DFT results

cubic ordered In0.75Ga0.25P (space group P-43m), P on the Ga site by r2SCAN with HSE06 band edges => transition level ε(2+/1+) measured from the VBM 0.92 eV, transition level ε(2+/1+) measured down from the CBM 0.65 eV, transition level ε(1+/0) measured from the VBM 1.09 eV, transition level ε(1+/0) measured down from the CBM 0.48 eV
triclinic C18H18Bi2Br6S4 (space group P-1) by r2SCAN+rVV10 => cell volume per atom 14.5 A^3/atom [experiment: volume = 14.86 Å³/atom (100 K, diffraction)]
Gd11Y5O24 (space group C2), neutral Y vacancy, site 2b at 0 0.93 0.5, Y-rich by r2SCAN => unrelaxed defect formation energy 15.54 eV, ΔM_net -1 Bohr magnetons
trigonal Sr2Ni3 (space group P-3m1) by r2SCAN+rVV10 => magnetic moment 0.12 μB per atom
Ruddlesden-Popper Sr2HfO4, F-for-O substitution, 4e (0, 0, 0.16), under optimal growth conditions for forming this defect by r2SCAN with HSE06 band edges (remark: The perfect crystal gains by a distortion that a defect or a carrier set off in another calculation, so it is probably unstable at 0 K, and these numbers are for the undistorted form) => charge-state +1 formation energy (EF at the VB maximum) -3.93 eV, charge-state 0 formation energy (EF at the VB maximum) 0.98 eV, charge-state -1 formation energy (EF at the VB maximum) 5.42 eV
monoclinic IGZO (space group P2/m), F at an interstitial site, compositionally ordered alloy by HSE06 (remark: F_i(+1) can rearrange into a lower defect; F_i can rearrange into a lower defect) => magnetic moment (q = +1) 2 Bohr magnetons
K2PdSe2 (space group Immm), (001) surface, ending in K over PdSe2 by r2SCAN+rVV10 => occupied surface-state energy referenced to the valence band top 0.11 eV, direction-averaged surface stress (tensile positive) 0.1 N/m
hexagonal Y(OH)3 (space group P63/m), F on O's site by DD-RSH-CAM => transition level ε(1+/1-) measured from the VBM 5.18 eV, transition level ε(1+/1-) measured down from the CBM 2.43 eV
monoclinic Ag4CdSi2S7 (space group Cc), Ag on the Cd site, under the most favorable growth conditions for the defect by r2SCAN with HSE06 band edges (remark: further charges may be stable) => defect formation energy with EF halfway between the VBM and CBM -0.43 eV
monoclinic Na2Cu2ZrS4 (001) (space group C2/m), top layer Na, then S, from the bulk band edges by r2SCAN => ionization energy 2.64 eV
cubic RhSbSe (space group P2_13), Sb vacancy, under the most favorable growth conditions for the defect by r2SCAN with HSE06 band edges => defect formation energy with EF halfway between the VBM and CBM 2.71 eV
ThSe2 (space group Pnma), (100) surface, ending in Se over Se by r2SCAN+rVV10 => Δz of surface Se (positive away from the slab center) -0.25 Å
Ir6Sn5B2 (space group P-62m), neutral Ir vacancy, Ir-rich by r2SCAN => formation enthalpy 1.34 eV
Ba4RhO6 (space group R-3c), (10-11) surface, ending in half a plane of Rh over 2 O, from the bulk band edges by r2SCAN => ionization energy 3.71 eV
trigonal zirconium molybdate (space group P-3m1), neutral Zr vacancy, Zr-rich chemical potentials by r2SCAN+rVV10 => formation enthalpy 14.23 eV
hexagonal Sr6GaN5 (0001) (space group P6_3/mcm), top layer half a plane of Sr, then 2 N, from the bulk band edges by r2SCAN (remark: The ionisation energy lies outside the usual range, so it may be wrong) => ionization energy 2.32 eV
bixbyite yttria, O self-interstitial paired with a Si-for-Y substitution by r2SCAN => transition level ε(1+/1-) measured from the VBM 0.99 eV, transition level ε(1-/3-) measured from the VBM 4.48 eV
monoclinic Au3F8 (10-1) (space group P2_1/c), top layer F, then AuF2, F and Au, from the bulk band edges by r2SCAN+rVV10 => electron affinity χ 7.15 eV
D8m pentavanadium trisilicide, neutral vanadium vacancy, 16k site at (0.07, 0.22, 0), V-rich conditions by r2SCAN => formation enthalpy 2.98 eV
Co1.5Ru0.5MnSn (space group Fm-3m), random alloy by r2SCAN => E_f -0.13 eV atom⁻¹
h-indium manganite (11-20) (space group P6_3cm), top layer Mn3O5, then O, from the bulk band edges by HSE06 => electron affinity χ 3.77 eV
orthorhombic Sr2Al2O5 (space group Ima2), Sr self-interstitial, under the most favorable growth conditions for the defect by r2SCAN with HSE06 band edges => defect formation energy with EF halfway between the VBM and CBM 2.83 eV
rhombohedral Sr6CaZr(BO3)6 (11-20) (space group R-3), top layer O, then half a plane of Sr and Sr, from the bulk band edges by HSE06 => ionization energy 5.25 eV
o-hafnia (space group Pca2_1), Mg-for-Hf substitution paired with a Mg-for-Hf substitution by r2SCAN (remark: the host may rearrange around Mg_Hf(0)) => pairing energy ((Mg_Hf–Mg_Hf)^2- formed from Mg_Hf^2- + Mg_Hf^0, > 0 is attractive) 1.05 eV